Calculated properties

| formula | space group | case | theory | remark | result |
|---|---|---|---|---|---|
| CsI₂TbTe (101) | Pnma, orthorhombic | against: Si | HSE06, as a correction to r²SCAN+rVV10 | 4f levels left out | ionisation energy by HSE06 5.62 eV; electron affinity by HSE06 2.85 eV |
| B₂Fe | Pmmn, orthorhombic | pH: 0 | a Pourbaix diagram (r²SCAN, with tabulated energies of ions and oxides) | - | driving force to decompose in water at pH 0 and 0.34 V 3.24 eV per atom; share of its atoms other than O and H that dissolve or leave as gas at pH 0 and 0.34 V 100 %; volume of the solids with oxygen that it turns into at pH 0 and 0.34 V, over its own 0.0 |
| AgAsO₅Pt | C2/c, monoclinic | - | r²SCANh | - | volume 12.3 Å³/atom |
| Ba₂CsHf₂O₁₂RbTa₂ | Cmcm, orthorhombic | - | r2SCAN | - | net moment 0.00 μB/atom |
| C₅Hf₂Ta₄ | P3₁12, trigonal | - | r2SCAN | - | bulk modulus 260 GPa |
| N₄Nb₃Zr | Pm3̄m, cubic | - | r2SCAN | - | shear modulus 145 GPa; Young's modulus 377 GPa |
| Ge₃O₁₄TiY₄ | R3̄m, rhombohedral | - | r2SCAN | - | bulk modulus 213 GPa |
| Li₇NiSn₃ | R3m, rhombohedral | - | r2SCAN | - | energy of formation -0.37 eV/atom |